Computed values

We ran HSE on Co4P6N12S [I-43m] (remark: not the ground state) and found that its volume is 11.9 Å³/atom.
When Sr2Ni3Ag4 [Fmmm] is calculated with HSE, the volume is 18.9 Å³/atom.
When MoMnFeAl [F-43m] is calculated with HSE, the volume is 12.1 Å³/atom.
When Nb2MoAl12 [Cm] (uniaxially strained by -1% along [010]) is calculated with GGA-PBEsol, the volume is 16.4 Å³/atom.
When InGa6N7 [R3m] is calculated with GFN1-xTB (tight binding), the volume is 13.4 Å³/atom.
When BaLaPd2P2 [P-3m1] ((0001) biaxial strain, ε = -2.4%) is calculated with GGA-PBEsol, the volume is 21.3 Å³/atom.
Measurements on unstrained Si (Ia-3) find a volume of 18.26 Å³/atom (diffraction). We ran LDA on silicon-III (uniaxially strained by -1.5% along [110]) and found that its volume is 17.6 Å³/atom.
We ran GGA-PBEsol on Sc4IrNi2Zn [R-3m] (uniaxially strained by -1.5% along [1-100]) and found that its volume is 16.1 Å³/atom.
When Hf4ZrC4 [I4/m] is calculated with N12, the volume is 13.4 Å³/atom.
We ran MACE-MPA-0 (machine-learned potential) on SrPb2Hf3O9 [Cmmm] and found that its volume is 14.3 Å³/atom.
When LaWO4 [C2/c] ((010) biaxial strain, ε = -1%) is calculated with SevenNet-0 (machine-learned potential), the volume is 14.1 Å³/atom.
We ran AM05 on Au2HgGeS3Se [Cm] and found that its volume is 23.2 Å³/atom.
When LiLuCl4 [I41/a] is calculated with GGA-PBEsol, the volume is 21.2 Å³/atom.
We ran r²SCAN on NbCo4Ti5 [P4/mmm] (under 6 GPa) and found that its volume is 13.7 Å³/atom.
In the lab, Lu (P63/mmc) shows a volume of 29.69 Å³/atom (diffraction). When Lu [P63/mmc] is calculated with r²SCAN, the volume is 29.0 Å³/atom.
When Li2Pt2Ga [Immm] is calculated with PET-MAD-S 1.6 (machine-learned potential), the volume is 16.0 Å³/atom.
We ran MACE-MPA-0 (machine-learned potential) on TiNb5Ga2C2 [Amm2] and found that its volume is 14.6 Å³/atom.
When Sn2MnSe3S3 [Cm] is calculated with rVV10, the volume is 23.7 Å³/atom.
When TaNbMn2Ni4 [P4/mmm] is calculated with r²SCAN, the volume is 12.7 Å³/atom.
When Ni4In2Sn [R-3m] is calculated with GGA-PBEsol, the volume is 15.3 Å³/atom.
When NaTaF6 (sodium hexafluorotantalate) [Fm-3m] is calculated with HSE, the volume is 18.6 Å³/atom.
When La2NiCuSi4 [Amm2] ((001) biaxial strain, ε = -1.2%) is calculated with r²SCAN, the volume is 18.1 Å³/atom.
When Y8InSb3Te4 [R-3m] is calculated with MACE-MPA-0 (machine-learned potential), the volume is 30.0 Å³/atom.
When In3VO7 [R3m] is calculated with PET-MAD-S 1.6 (machine-learned potential), the volume is 14.8 Å³/atom.